Calculated properties

## BPC₂ (#17), (110) surface, film thickness 11.4 Å
PET-OMat-S (machine-learned potential) results
surface formation energy: 1.66 J/m2

## Al₂InAs₂Sb (#156)
PET-OMat-S (machine-learned potential) results
formation energy per atom: -0.25 eV per atom

## TiHf (#5), (100) surface, film thickness 6.6 Å
DFT (LDA) results
E_vac − EF: 3.33 eV

## GeSe₂O₆ (#14), (010) surface, film thickness 7.0 Å
HSE06@PBE results
CBM depth below vacuum: 3.59 eV

## CdZn2O3 (Imm2)
DFT (PBE) results
formation energy per atom: -1.26 eV per atom

## BiSb (Pm-3m)
revPBE results
remark: doubtful: it includes the strain energy of another functional's geometry
mixing energy relative to Sb and Bi in the Im3̄m structure: -5.198 meV per atom

## NbYBe₂Si₂ (#164), (112̄0) surface, film thickness 7.5 Å
DFT (PBE) results
E_vac − EF: 4.18 eV

## HfTiO₄ (hafnium titanate) (#109)
DFT (PBEsol) results
formation energy per atom: -3.38 eV per atom
experiment: HfTiO4 (orthorhombic alpha-PbO2 type, disordered, Pbcn): formation enthalpy -2034 kJ/mol (powder, 298 K, oxide-melt solution calorimetry with tabulated oxide enthalpies)

## Sc₃YB₈ (#191)
rSCAN results
remark: doubtful: it includes the strain energy of another functional's geometry
ΔH_mix relative to YB₂ (P6/mmm) and ScB₂ (P6/mmm): 23.57 meV per atom

## Sn₅GeN₈ (#6)
SevenNet-l3i5 (machine-learned potential) results
incompressibility: 75 GPa

## AuCuSn2 (P-3m1), (10-10) surface, 7.3 Å film
DFT (PBEsol) results
surface formation energy: 0.86 J/m2

## Sn₂Hf₂S₇Se (#8), neutral Sn antisite on the Hf site (Sn_Hf), 24-atom cell, μi = μi(pure element)
DFT (PBEsol) results
defect formation enthalpy ΔHf: 3.24 eV

## Pd (palladium), (001) film, approx. thickness 10 Å, Pt instead of the outermost Pd
DFT (PBE) results
E_vac − EF: 5.70 eV

## MgZnRh4O8 (F-43m)
MACE-MPA-0 (machine-learned potential) results
incompressibility: 161 GPa

## tetragonal SRO (#140)
SevenNet-0 (machine-learned potential) results
formation energy per atom: -1.80 eV per atom

## InAs (indium arsenide), (110) film, slab thickness of about 11 Å
DFT (PBEsol) results
lattice constant a: 4.298 Å
lattice parameter b: 6.078 Å
average nearest-neighbor distance: 2.619 Å
thickness between the outermost atoms: 9.113 Å

## orthorhombic mercury(II) oxide, O-site N (N_O), sublattice concentration 1/16
PBE+D3(BJ) results
substitution energy E_sub: 3.53 eV

## Cu₆Ni (#12), (100) surface, film thickness 4.1 Å
DFT (LDA) results
E_vac − EF: 5.08 eV

## CaCrO4 (I41/amd)
DFT (r2SCAN) results
volume per atom: 13.8 Å³ per atom
experiment: volume 13.89 Å³/atom (diffraction)

## GaInAsSb (Pmm2), neutral As-on-Sb antisite, 32-atom cell
DFT (PBEsol) results
mean radial displacement of the defect's first coordination shell (positive outward): -0.133 Å
maximum host-atom displacement: 0.136 Å

## MnZn3 (P63/mmc)
AM05 results
magnetic moment per atom: 0.79 μ_B/atom

## SnGeSi₄ (#44), (010) surface, 8.0 Å film with H-terminated surfaces
DFT (PBE) results
remark: doubtful: it includes the strain energy of another functional's geometry
surface energy γ relative to the bulk crystal and gas-phase H₂: 0.187 J/m2

## CuAl (#166), (112̄0) surface, film thickness 5.5 Å
DFT (LDA) results
electronic DOS in a window of about ±0.2 eV centered on the Fermi energy: 0.450 states/eV per atom

## ZnMgGe₂O₆ (#15)
SevenNet-l3i5 (machine-learned potential) results
Hill-averaged shear modulus GH: 37.97 GPa
aggregate Young's modulus Y (VRH): 93.86 GPa
highest zone-center phonon frequency of the computed cell: 778.5 cm-1
ΔH_mix relative to MgGeO₃ (C2/c) and ZnGeO₃ (C2/c): -0.276 meV per atom
Voigt-Reuss-Hill Poisson ratio ν_VRH: 0.236
vL (polycrystal): 4.826 km s⁻¹